We ran DFT-PBE on fct FePt and found that its total magnetic moment per atom is 1.61 μB/atom. When it is measured, the net moment is 1.7 μB/atom. We ran MS2 on LiCrS2 (space group C2/m) and found that its total magnetic moment per atom is 0.00 μB/atom.